When Ge2O8SiSn (P2, #3) is calculated with DFT (PBEsol) (remark: doubtful), the hole mass (harmonic mean over directions) is 1.200 m_e.

We ran DFT (PBE) on NbMoCo6 (P-6m2) and found that its density of states within about 0.2 eV of the Fermi level is 0.804 states/eV per atom, its spin polarisation near the Fermi level is 2.44 % and its largest spin moment on one atom is 0.471 μB.

We ran PET-MAD-S 1.6+D3(BJ) (machine-learned potential) on β-BiI (C2/m) (+3% biaxial strain in the (001) plane) and found that its volume is 42.3 Å³/atom. Measurements on unstrained BiI (C2/m) find a volume of 39.78 Å³/atom (diffraction).

We ran optB88-vdW on HfO8V3 (Immm, #71) (at 3 GPa) and found that its net moment is 0.25 μB/atom.

We ran LAK on AsCa3Sb (Pmm2, #25) (+2% biaxial strain in the (001) plane) (remark: doubtful) and found that its hole mass (harmonic mean over directions) is 1.839 m_e.

When AlGaS3 (Cc, #9) (-0.75% biaxial strain in the (001) plane) is calculated with GLLB-SC (remark: doubtful), the hole mass (harmonic mean over directions) is 1.113 m_e.

When AgAu6In2Pd (P3m1, #156) is calculated with DFT (PBE), the energy of formation is -0.08 eV/atom.

When Al2N4ScY (P-42m, #111) is calculated with DFT (PBEsol), the static permittivity is 11.6.

When bcc Ag is calculated with DFT (PBE), the density is 9.955 g/cm³, the mean distance to the nearest neighbour is 2.859 Å, the lattice constant a is 3.302 Å and the mean distance from the Ag site to its 8 nearest neighbours is 2.859 Å. In experiments on Ag (Fm-3m), the density is 10490 kg/m³ (>99% pure).

We ran DFT (PBE) on CdIn2O6Si (P4/mmm, #123) and found that its lattice constant c is 7.873 Å, its density is 6.319 g/cm³ and its mean distance to the nearest neighbour is 2.028 Å.

When NaBaCeAsO6 (F-43m) (-1.5% biaxial strain in the (001) plane) is calculated with hybrid DFT (HSE06), the calculated band gap is 3.82 eV.

When columbite O2Ti (-1.5% uniaxial strain along [001]) is calculated with GW (G0W0@PBE), the calculated smallest direct gap is 4.276 eV. In experiments on unstrained O2Ti (anatase, I41/amd), the smallest direct gap is 3.98 eV (experiment quoted from earlier work).